First-principles data

Q: What does r²SCAN give for Cu26 Y1 [Fm-3m, No. 225]?
A: The volume is 12.0 Å3/atom.

Task: estimate the r²SCAN+rVV10 result for AlB2-type tantalum diboride.
Answer: volume 9.1 Å3/atom
As measured, it has a volume of 8.93 Å³/atom (diffraction).

Q: What does r²SCAN give for Mg26ZnO27 [Fm-3m]?
A: The volume is 9.2 Å3/atom.

Task: estimate the r²SCAN+rVV10 result for Ge2 Ir2 Sr1 [I4/mmm, No. 139].
Answer: volume 18.8 Å3/atom

Task: estimate the r²SCAN result for Mg26 Mn1 O27 [Fm-3m, No. 225].
Answer: volume 9.3 Å3/atom

Task: estimate the r²SCAN result for As26 Ga27 Ge1 [F-43m, No. 216].
Answer: volume 22.8 Å3/atom

Q: What does HSE06 give for Bi1 Si31 [I-43m, No. 217]?
A: The volume is 20.5 Å3/atom.

Task: estimate the r²SCAN result for Mg2 Si2 Th1 [P4/mmm, No. 123].
Answer: volume 20.7 Å3/atom